crystal	space group	theory	second-order elastic constant C33 [GPa]	second-order elastic constant C44 [GPa]	second-order elastic constant C66 [GPa]	observed
FeSiO3	Pbca	r2SCAN+D4	136	56.6	59.5	-
skutterudite rhodium triantimonide	-	revPBE	164	44.5	44.5	-
V6O13	C2/m	BLYP	120	57.3	53.2	-
manganese metasilicate clinopyroxene	-	rVV10	233	51.4	38.2	-
pyrite-type PtSb2	Pa-3	PBE+D3	233	49.1	49.1	C44 = 59 GPa (pyrite, single crystal, 298 K, ultrasonic pulse-echo)
defect stannite In₂HgTe₄	-	rev-vdW-DF2	36.8	17.6	23.4	C33 = 44.7 GPa (defect stannite, single crystal, 77 K or room temperature, ultrasonic pulse superposition), C44 = 21.4 GPa (defect stannite, single crystal, 77 K or room temperature, ultrasonic pulse superposition), C66 = 24.1 GPa (defect stannite, single crystal, ultrasonic pulse superposition)
hexagonal chromium monohydride	P6₃/mmc	rev-vdW-DF2	477	192	135	-
B2 thallium bromide	-	rev-vdW-DF2	41.3	9.7	9.7	C44 = 7.57 GPa (cubic, single crystal, 298 K)
triclinic copper tungstate	-	r2SCAN0	212	85.2	78.9	-
hcp Tm	P63/mmc	revTPSS	97.6	32.1	32.6	C33 = 81.5 GPa (ultrasonic velocities at room temperature), C44 = 28.2 GPa (ultrasonic velocities at room temperature)
cubic barium titanate	Pm3̄m	r2SCANh	326	139	139	C44 = 119 GPa (cubic)
titanium aluminum carbide 312 MAX phase	-	r2SCAN+D4	324	132	152	-